Calculated properties

SevenNet-0+D3(BJ) (machine-learned potential) run on In₂O₃ (C2/m) finished: volume = 12.5 Å³/atom; vs measured: In2O3 (R-3c): volume = 12.61 Å³/atom (diffraction)
AM05 run on Ag₃As₁₁ (Cm), (001) in-plane biaxial strain of +2% finished: theoretical bandgap energy = 0.38 eV
DFT (PBEsol) run on Ba₂LuO₆P (Fm3̄m), (001) in-plane biaxial strain of +0.8% finished: elastic strain energy = 1.564 meV atom⁻¹, mean in-plane normal stress in the tension-positive convention = 2.484 GPa
TM run on CrB-type BW, uniaxially strained by +0.5% along [001] finished: volume = 10.3 Å³/atom; vs measured: unstrained BW (I41/amd): volume = 10.27 Å³/atom (diffraction)
rigid-ion Morse (force field) run on ilmenite-type GeO₃Zn, (112̄0) in-plane biaxial strain of +3% finished: elastic strain energy = 16.24 meV atom⁻¹, mean in-plane normal stress in the tension-positive convention = 8.781 GPa
HSE06 hybrid DFT run on RbNaLiP (R3m) finished: theoretical smallest direct gap = 0.645 eV
SevenNet-0 (machine-learned potential) run on Mg2NiCu3 (R-3m) finished: volume = 14.1 Å³/atom
HSE06 hybrid DFT run on Al₃Ca (Fm3̄m), same cell size and shape as CaMg₃ (remark: doubtful) finished: DOS near EF (about ±0.2 eV) = 0.656 states/eV per atom, mean Fermi velocity ⟨vF⟩ = 8.259 10⁵ m/s
MACE-MPA-0 (machine-learned potential) run on K2SrMg2S4 (C2/m) (remark: without LO-TO splitting) finished: top zone-centre optical mode = 355 cm^-1
rVV10 run on Te₂W (P6̄m2) finished: volume = 28.9 Å³/atom
PET-OMAD-S (machine-learned potential) run on AgHg2GaSe2S2 (Fmm2) finished: polycrystalline shear wave velocity = 1.559 km s⁻¹, Debye temperature ΘD from the average sound velocity = 179.7 K
HSE06 hybrid DFT run on Ba₂BiIrO₆ (P1̄) finished: volume = 15.2 Å³/atom
DFT-LDA run on MoNiGe2 (P4mm), on the lattice of MoNiCu2 finished: mean Fermi velocity ⟨vF⟩ = 4.295 10⁵ m/s
HSE12 run on AuSTeY (R3̄m) finished: theoretical bandgap energy = 2.02 eV
DFT-LDA run on MgO (Fm-3m) finished: static k value = 9.3; vs measured: static permittivity = 9.65 (periclase, at 1 MHz)
N12 run on BCaKN₂ (I4̄m2) (remark: doubtful: the cell is unstable against strain in DFT) finished: elastic stiffness coefficient c11 = 52.90 GPa, elastic stiffness coefficient c12 = 66.16 GPa, elastic stiffness coefficient c13 = 34.74 GPa, elastic stiffness coefficient c33 = 57.41 GPa, elastic stiffness coefficient c44 = 0.11 GPa